DFT results

PdGe2 [Cmce], +3% uniaxial strain along [001] by HSE06 hybrid DFT => density of states N(E) averaged over approximately E$_{F}$ ± 0.4 eV 0.306 states/eV per atom, strain energy 6.373 meV atom⁻¹, tension-positive uniaxial stress 3.765 GPa
C$_{5}$Nb$_{2}$Si$_{2}$Zr [P3m1, #156], P3m1 site ordering, fraction of unlike pairs = 20% by revTPSS => density of states N(E) averaged over approximately E$_{F}$ ± 0.4 eV 0.292 states/eV per atom
Pd$_{6}$RhV [P4/mmm, #123] by MS-PBEl => density of states N(E) averaged over approximately E$_{F}$ ± 0.4 eV 1.172 states/eV per atom
Mo$_{2}$S$_{8}$WZr [P$\bar{6}$m2, #187] by MS-B86bl => density of states N(E) averaged over approximately E$_{F}$ ± 0.4 eV 0.133 states/eV per atom
PtMn [P4/mmm], +0.75% uniaxial strain along [100] by HISS (remark: doubtful: the run may have ended in a false, metastable or unconverged electronic or spin state) => density of states N(E) averaged over approximately E$_{F}$ ± 0.4 eV 0.219 states/eV per atom, largest local magnetic moment (spin contribution) 4.508 Bohr magnetons [lab value: unstrained PtMn (P4/mmm): ordered moment 4.3 μB (powder, for Mn, 295 K, neutron diffraction)]
CoSiTi [Pnma, #62] by LAK => density of states N(E) averaged over approximately E$_{F}$ ± 0.4 eV 0.684 states/eV per atom
Ag$_{2}$GaLa$_{4}$Zn [R3m, #160], R3m site ordering, fraction of unlike pairs = 75% by DFT (PBEsol) => density of states N(E) averaged over approximately E$_{F}$ ± 0.4 eV 0.994 states/eV per atom, configurational energy relative to the ordered R$\bar{3}$m structure containing 100% unlike pairs -6.093 meV atom⁻¹
FeSn2 [Fddd] by optB88-vdW (remark: doubtful: the average over energy may be far from the value at the Fermi level itself, and can even change the other way) => density of states N(E) averaged over approximately E$_{F}$ ± 0.4 eV 0.710 states/eV per atom